Calculated properties

Compound, Symmetry, System, experiment, Functional, Remark, Result
Cs2In2Te6O16, P-1, -, -, r²SCAN0, -, formation energy per atom -1.35 eV atom⁻¹
PbCsI2Br, Pnma, -, "PbCsI2Br (P21/m): volume = 48.16 Å³/atom (295 K, diffraction)", HSEsol, -, mean atomic volume 44.0 Å³/atom
Tl2212, I4/mmm, -, Debye temperature = 254 K, PBE+D3, -, longitudinal sound velocity 4.54 km/s; transverse acoustic velocity 2.53 km/s; Debye temperature (ΘD) 340 K
cubic perovskite TlMnCl3, Pm-3m, -, -, PBE0, -, elastic stiffness c33 61.3 GPa; elastic stiffness c44 16.2 GPa; elastic stiffness c66 16.2 GPa
lanthanum copper oxyselenide, P4/nmm, using the r²SCAN-relaxed structure, band gap = 2.8 eV (direct), an optimally tuned hybrid with spin-orbit coupling, -, calculated minimum direct band gap 2.99 eV
germanium, -, -, refractive index = 3.99 (optical region), r²SCAN, "of the electrons alone, at long wavelengths", index of refraction (n) 4.18; refractive index anisotropy (Δn) 0.000
topaz-OH (Al2SiO6H2), Pnma, -, -, LAK, -, lattice constant a 8.973 Å; lattice parameter b 8.558 Å; c 4.686 Å
Mg7Si4O16H2, C2, -, -, r²SCAN0, -, formation energy per atom -2.89 eV atom⁻¹
fcc Ir, Fm-3m, -, volume = 14.15 Å³/atom (diffraction), PBE, -, mean atomic volume 14.5 Å³/atom
D024 Pd3Ti, -, -, "a = 5.489, c = 8.964 Å", PBE+D3, -, lattice constant a 5.478 Å; c 8.944 Å
ZrSiO4, I41/amd, -, "shear modulus = 109 GPa (zircon, single crystal, 298 K, isotropic average, nonmetamict), Young's modulus = 207 GPa (zircon, ceramic, 5-15% porosity), Poisson's ratio = 0.25 (zircon, 298 K), C11 = 424.3 GPa (zircon, single crystal, 298 K, nonmetamict), C12 = 70.3 GPa (zircon, single crystal, set iii of three), C13 = 154.2 GPa (zircon, single crystal, 298 K)", optB88-vdW, -, modulus of elasticity in shear (isotropic) 101 GPa; polycrystalline elastic modulus E 262 GPa; orientation-averaged Poisson's ratio 0.297; elastic stiffness c11 398 GPa; elastic stiffness c12 63.6 GPa; elastic stiffness c13 145 GPa
CdSb-type zinc monoarsenide, -, -, "volume = 19.49 Å³/atom (300 K, diffraction)", PBE0, -, mean atomic volume 19.6 Å³/atom
SnBaS2, P21/c, -, -, vdW-DF3-opt2, -, formation energy per atom -1.42 eV atom⁻¹
InCsTe2, C2/c, -, -, r²SCAN, -, lattice constant a 12.561 Å; lattice parameter b 12.561 Å; c 18.311 Å; angle between the a and c axes 99.82 deg
tetraindium tritelluride, Pnnm, -, volume = 31.62 Å³/atom (diffraction), revPBE, -, mean atomic volume 35.6 Å³/atom
C15 Ir2Y, -, -, "formation enthalpy = -178 kJ/mol, or -0.616 eV per atom (give or take 0.029, by direct-synthesis calorimetry)", r²SCAN, -, formation energy per atom -0.87 eV atom⁻¹
α-calcium silicon nitride, -, -, "volume = 12.11 Å³/atom (150 K, diffraction)", AM05, -, mean atomic volume 12.0 Å³/atom
Heusler SnMnRh2, Fm-3m, -, saturation moment per atom = 0.775 μB (L2_1), revPBE, in its own antiferromagnetic order, net magnetic moment μ 0.00 Bohr magnetons per atom
tetragonal lanthanum oxychloride, -, using the r²SCAN-relaxed structure, -, CAM-B3LYP, -, calculated band-gap energy 8.84 eV
BiMnO3, C2/c, -, -, vdW-DF3-opt2, -, mean atomic volume 12.1 Å³/atom
GdScS3, Pnma, -, "a = 7.036, b = 9.457, c = 6.383 Å (diffraction, on the paper's own axes)", r²SCAN+D4, -, lattice constant a 7.042 Å; lattice parameter b 9.482 Å; c 6.389 Å
spinel zinc chromite, -, -, bulk modulus = 183.1 GPa (spinel), B3LYP, -, B0 189 GPa
Sn2ZnNa2S6, Fdd2, lattice parameters and atomic positions from r2SCAN+rVV10, band gap = 2.71 eV (orthorhombic), HISS, -, calculated minimum direct band gap 3.32 eV
potassium triniobate, Cmcm, -, "a = 3.799, b = 21.16, c = 8.903 Å (diffraction, on the paper's own axes)", r²SCAN, -, lattice constant a 3.796 Å; lattice parameter b 21.366 Å; c 8.960 Å